formula  space group  case  method  remark  calculated band gap in LDA [eV]  experiment
defect chalcopyrite CdIn2Te4  -  compare: elements  LDA  -  0.75  band gap 1.15 eV (293 K, indirect, unpolarized, optical absorption)
tetragonal Cs2PdI2Br4  I4/mmm, no. 139  compare: structure  LDA  -  0.11  -
tetragonal lithium silver fluoride Li2AgF6  P4_2/mnm, no. 136  compare: mixture  LDA  -  0.28  -
hexagonal intermetallic ScNi2Al3  P6/mmm, no. 191  compare: mixture  LDA  -  0.00  -
orthorhombic intermetallic YSn  Cmcm, no. 63  compare: elements  LDA  -  0.00  -
PbHfO3  R3c  compare: mixture  LDA  -  2.92  PbHfO3 (perovskite, Pbam): band gap 3.4 eV (optical measurement)
cubic intermetallic YPt4Cd  F-43m, no. 216  compare: elements  LDA  -  0.00  -
rhombohedral promethium samarium nitride PmSmN2  R-3m, no. 166  compare: mixture  LDA  4f levels left out  0.00  -